Compound	Symmetry	Case	Functional	Remark	Result	measured
B$_2$NP	I$\bar{4}$2d	(110) in-plane biaxial strain of +1%	GFN1-xTB (tight binding)	-	calculated band gap 3.0 eV	-
L12 ScAl3	Pm-3m	at 20 GPa	DFT (PBEsol)	-	volume 14 Å³ per atom	-
KO$_3$Br	R3m	(0001) in-plane biaxial strain of +3.6%	GLLB-SC	-	hole mass (harmonic mean over directions) 2.082 m_e	-
ε-ZrH2	I4/mmm	at 8 GPa	DFT (PBE)	-	volume 9 Å³ per atom	ZrH2 (I4/mmm) at ambient pressure: volume 9.25 Å³/atom (diffraction)
WTaGe2Si2	P4/mmm	-	optB88-vdW	-	energy of formation -0.1 eV per atom	-
AlGa$_2$P$_3$	I$\bar{4}$m2	-	DFT (PBEsol)	without LO-TO splitting	top optical phonon 445 cm⁻¹	-
fluorite-type Al$_2$Pt	-	+2.4% biaxial (110) strain at constant perpendicular cell length	SevenNet-l3i5 (machine-learned potential)	-	energy relative to the unstrained cell 15.79 meV/atom; mean in-plane stress, positive in tension 5.697 GPa	-
α-SnTe	-	-	DFT (PBEsol)	-	elastic constant C44 50.67 GPa; Poisson's ratio (Hill average) 0.231; longitudinal speed of sound in a polycrystal 3.655 km/s; transverse speed of sound in a polycrystal 2.162 km/s; elastic Debye temperature 226.7 K	SnTe (Fm-3m): Poisson's ratio 0.267 (isotropic average of measured elastic constants), longitudinal speed of sound 3.23 km/s (298 K), transverse speed of sound 1750 m/s (ultrasonic pulse echo); SnTe (cubic NaCl, Fm-3m): Debye temperature 175 K (calorimetric, 3-D Debye fit to heat capacity, 50 K to room temperature)